Calculated properties

beta-Ba3Ge4 | r2SCAN meta-GGA | theoretical Eg: 0.1 eV
cadmium aluminate (CdAl2O4) (Pnma, #62) | r2SCAN meta-GGA | modulus of elasticity in shear: 113 GPa | modulus of elasticity in tension: 289 GPa
orthorhombic beryllium silicon nitride (Pna21, #33) | r²SCAN+rVV10 | theoretical Eg: 5.8 eV
Cs6Ag3MnTa2Te12 (Fddd, #70) | r²SCAN+rVV10 | ΔEf: -0.7 eV/atom
monoclinic copper germanium sulfide | HSEsol | theoretical Eg: 1.4 eV [experimental value: band gap = 1.65 eV (powder, 295 K, quantum-efficiency edge)]
Cs2Cu3InTe4 (Ibam, #72) | HSE06 hybrid DFT | theoretical Eg: 1.5 eV
LiSn2O3(OH)3 (Cm), scheme: MBD-FI, parts: layers | HSE06 without dispersion (on r²SCAN+rVV10's structures) | E_exf (HSE06, no dispersion): 52.5 meV Å⁻²
Pd5Cd (C2/m), (001) surface, slab: large | RPBE (remark: relaxed again to a volume 12% larger than its try's) | adsorption energy of atomic hydrogen at the GGA-RPBE level: -0.23 eV | adsorption energy of atomic sulfur at the GGA-RPBE level: -0.60 eV | DFT-RPBE ΔΔE_ads(H − S): 0.37 eV
CuRu2Br6 (Cm, #8) | r2SCAN meta-GGA | ρ: 5.70 g/cm3 | decomposition energy (negative if stable): 54 meV/atom | E_coh per atom: 3.08 eV/atom | Fermi-level density of states: 0.67 per eV per atom
BiNb2O6 (R3, #146) | r2SCAN meta-GGA | ΔEf: -2.3 eV/atom
TaVNiPt5 (P4/mmm) | r2SCAN meta-GGA | magnetic moment: 0.3 μB/atom
Sr16Bi7PdPtSc7O48(1-11) surface (P-1, #2) | r2SCAN meta-GGA (remark: may be polar) | surface energy per unit area: 1.3 J m⁻²
LiIn5Se4S4 (F-43m, #216), neutral In vacancy defect | r²SCAN+rVV10 | change in net magnetic moment per vacancy: 1 Bohr magnetons
cesium tin fluoride (CsSnF3) (R3m, #160) | r2SCAN meta-GGA | average volume per atom: 23 Å3/atom [experimental value: CsSnF3 (P21/c): volume = 22.72 Å³/atom (296 K, diffraction)]
URh6Sn (P4/mmm), (112) surface | r2SCAN meta-GGA | WF: 4.2 eV
CsNb3O6 (P-62m, #189) | HSE06 hybrid DFT | theoretical Eg: 0.9 eV